Calculated properties

| Formula | Symmetry | System | Functional | Remark | Result | lab value |
|---|---|---|---|---|---|---|
| Sn2PbO6 | Cm, No. 8 | - | DFT-HSE06 | - | longitudinal wave speed cL in a polycrystal 5.115 km/s; transverse acoustic velocity vT in polycrystalline form 2.580 km/s; Debye temperature (elastic) 363.3 K | - |
| GaAl2N3 | P4/nmm, No. 129 | 20 GPa | DD-r2SCANH | - | calculated bandgap energy 4.97 eV | GaAl2N3 (alloy, P63mc): band gap = 4.87 eV (film, optical transmittance and reflectance) |
| Ti4Mo3Cu | Pmmm, No. 47 | - | DFT-r2SCAN | - | V/N 15.4 Å³ per atom | - |
| Sc2Zr2Cu | I4/mmm, No. 139 | at the lattice parameters of Sc2Zr2Ag | DFT-PBEsol | - | e-ph resistivity at 300 K (I ∥ ab) 82.19 uOhm cm; phonon-limited resistivity along the c axis at 300 K 151.8 uOhm cm; electron-phonon coupling strength λ 1.145; electronic mean free path ℓ at 300 K 1.525 nm | - |
| Sr2HfS4 | Pbam, No. 55 | -1% [010] uniaxial strain | DFT-r2SCAN | - | frequency of the lowest Γ-point optical mode (negative values denote imaginary frequencies) 16.58 1/cm; average high-frequency dielectric constant 5.407; mean long-wavelength refractive index 2.325 | - |
| wurtzite gallium nitride | - | +2% biaxial strain parallel to (10-10) | DFT-PBEsol | - | V/N 11.7 Å³ per atom | unstrained GaN (P63mc): volume = 11.52 Å³/atom (diffraction) |
| TaMo4 | I4/m | +3.6% biaxial strain in the (001) plane, other dimensions held | EAM (force field) | - | strain energy per atom 67.22 meV per atom; mean in-plane stress σ∥ (positive = tensile) 17.02 GPa | - |
| IrPt5 | C2/m | - | DFT-PBEsol | without LO-TO splitting | highest Γ-point phonon frequency 201 1/cm | - |